When NbSi2C3 in Imm2 is calculated with rSCAN (remark: doubtful: it includes the strain energy of another functional's geometry), the heat of formation is 0.01 eV per atom.
When MgLa4P4O in P-43m is calculated with DFT-LDA (remark: doubtful: the gap is so narrow that the bands may be crossed or inverted), the calculated lowest direct band-gap energy E_dir is 0.095 eV.
When CoAgIn5Sn in P4mm (at 1.5 GPa) is calculated with SevenNet-0 (machine-learned potential), the cell volume per atom is 22.3 Å³ per atom.
We ran RPBE on K2SbNbO6 in Pmm2 (-3% (100) biaxial strain, out-of-plane dimension fixed) (remark: doubtful) and found that its hole effective mass (harmonic mean over directions) is 1.181 m0.
When LaCu2Si2 in I4/mmm (+1.5% axial strain in the [110] direction) is calculated with GGA-PBEsol, the cell volume per atom is 16.7 Å³ per atom.
We ran PET-MAD-S 1.6 (machine-learned potential) on TaNbC2 in C2/m (C2/m configuration) and found that its cell volume per atom is 11.2 Å³ per atom.
When beryllium (Be) in P63/mmc is calculated with GGA-PBEsol, the length of lattice vector a is 2.259 Å, the cell length c is 3.547 Å, the volumetric mass density is 1.910 g/cm^3, the average nearest-neighbor distance is 2.201 Å, the shortest center-to-vertex distance in the Be coordination polyhedron is 2.201 Å and the maximum first-shell Be–neighbour separation r_max is 2.259 Å. Measurements on it find a = 2.285, c = 3.583 Å (hcp) and a density of 1.85 g/cm³ (HCP, 298 K).
When BaCaTi2O6 in Amm2 ((001) plane strained biaxially by -1.5%) is calculated with PET-MAD-S 1.6 (machine-learned potential), the cell volume per atom is 12.0 Å³ per atom.
When PbCdS2 in Pmn21 is calculated with r2SCAN meta-GGA (remark: doubtful: it includes the strain energy of another functional's geometry), the heat of formation is -0.64 eV per atom.
When FePt3B2 in Fmm2 is calculated with SevenNet-l3i5 (machine-learned potential) (remark: doubtful: it relaxed to a cell whose proportions differ from the given one's by over 8%; without LO-TO splitting), the highest optical phonon frequency at Γ is 462 cm-1.
We ran GGA-PBE on PbZrO3 in Pnma and found that its calculated electronic band gap is 2.71 eV.
We ran SevenNet-l3i5 (machine-learned potential) on rock-salt SrSe in Fm-3m and found that its cell volume per atom is 31.3 Å³ per atom. Experiment gives SrSe (Fm-3m) a volume of 30.23 Å³/atom (diffraction).
We ran PET-OMat-S (machine-learned potential) on Ta3GeSn2 in P3m1 and found that its cell volume per atom is 23.3 Å³ per atom.
We ran MACE-MPA-0 (machine-learned potential) on Fe5CoNi2B8 in Pm and found that its minimum optical phonon frequency ω_min at the Γ point (imaginary modes negative) is 123.6 cm-1.
We ran GGA-PBEsol on LuGaAl2O6 in R3 and found that its minimum optical phonon frequency ω_min at the Γ point (imaginary modes negative) is 146.6 cm-1.
When W2Mo2S3Te5 in Pm (-3.6% biaxial strain in the (001) plane, other dimensions held) is calculated with rev-vdW-DF2 (remark: doubtful: the gap is so narrow that the bands may be crossed or inverted), the calculated lowest direct band-gap energy E_dir is 0.535 eV.
When rutile-type nickel fluoride ((001) plane strained biaxially by -1.2%) is calculated with GGA-PBEsol, the maximum local spin moment is 1.613 μB, the energy difference ΔE with respect to the unstrained lattice is 2.091 meV per atom and the mean in-plane stress σ_∥ (positive = tensile) is -2.136 GPa. Experiment gives unstrained NiF2 (tetragonal, P42/mnm) an ordered moment of 2 μB (for Ni, 23 K).
We ran mBJ on MgGeO3 in R32 (-1.6% biaxial strain in the (11-20) plane) and found that its effective mass of electrons is 0.41 m0.
When HfTiN2 in C2/m (+0.8% biaxial strain in the (001) plane) is calculated with r2SCAN meta-GGA, the cell volume per atom is 10.8 Å³ per atom.
When Cs2SnGeBr6 in P4/m ((100) plane strained biaxially by +0.8%) is calculated with GGA-PBEsol (remark: doubtful: the gap is so narrow that the bands may be inverted), the effective mass of electrons is 0.07 m0.
When a 2D sheet of MoWS4 (ε_biax = +1.5% in plane) is calculated with Stillinger-Weber (force field), the energy difference ΔE with respect to the unstrained lattice is 5.514 meV per atom and the average in-plane stress σ_2D (+ tensile, − compressive) is 2.014 N/m.
We ran GGA-PBE on lithium manganese(III) oxide (LiMnO2) in P2/c ([001]–[010] shear strain: +4.5%) (remark: doubtful: the differences between the cells may be largely numerical noise or rounding) and found that its hole effective mass (harmonic mean over directions) is 0.859 m0.
When iron tetraboride (FeB4) in Pnnm is calculated with MACE-MPA-0 (machine-learned potential), the cell volume per atom is 7.0 Å³ per atom. Experiment gives it a volume of 7.28 Å³/atom (diffraction).
When Hf3TiN4 in Cmmm is calculated with r2SCAN meta-GGA, the maximum first-shell Hf–neighbour separation r_max is 2.238 Å.